DFT results

Ag3PO4 (space group P-43n), -1.6% uniaxial strain along [001] | GGA-PBEsol | cell volume per atom: 13 A^3/atom [experimental value: unstrained Ag3PO4 (P-43n): volume = 13.68 Å³/atom (diffraction)]